DFT (r2SCAN) gives tetragonal TaPt7 (space group P4/mmm) a density of 20.78 g/cm³, an energy above competing phases of 48 meV/atom, a cohesive energy of 6.39 eV/atom and a states at Fermi level of 0.83 per eV per atom.
hybrid DFT (HSE06) predicts that cubic Na3Ga3Sb4O12 (space group I-43d) has a calculated least direct gap of 4.73 eV.
r2SCAN+rVV10 gives monoclinic Li3B13N13 (space group Pm) a density of 2.20 g/cm³, an energy above competing phases of 24 meV/atom, a cohesive energy of 6.40 eV/atom and a states at Fermi level of 0.03 per eV per atom.
hybrid DFT (HSE06) predicts that orthorhombic Ti8Sn15WO48 (space group Cmm2) has a density of 6.28 g/cm³ and an energy above competing phases of 49 meV/atom.
the study of adsorption in HSE06+D4 (starting from r2SCAN's structures) gives a (001) slab of orthorhombic scandium sesquitelluride (Sc2Te3) (space group Fddd) an adsorption energy of CO by HSE06+D4 of -0.74 eV.
DFT (r2SCAN) predicts that tetragonal KNiP (space group P4/nmm) has a bulk modulus of 14 GPa.
r2SCAN+rVV10 predicts that half-Heusler HfIrSb has a density of 13.23 g/cm³, an energy above competing phases of -269 meV/atom and a cohesive energy of 6.72 eV/atom.
r2SCAN+D4 predicts that triclinic Te3S2O15 (space group P-1) has a shear modulus of 34 GPa and a Young's modulus of 82 GPa.
DFT (r2SCAN) gives rhombohedral CoCu2Be8Al (space group R3m) a bulk modulus of 151 GPa.
DFT (r2SCAN) predicts that a (130)-oriented orthorhombic YGe3 surface (space group Cmcm) has a work function of 4.01 eV.
DFT (r2SCAN) predicts that ZrGe2 (space group Cmmm) has a shear modulus of 78 GPa and a Young's modulus of 192 GPa.
an estimate of Ce³⁺'s light (PBEsol ΔSCF and a learned potential's force constants) predicts that GdLuO3 (space group R-3) has an estimated Stokes shift of Ce³⁺ of 0.51 eV and an estimated width of each of Ce³⁺'s two emission bands at 300 K of 294 meV.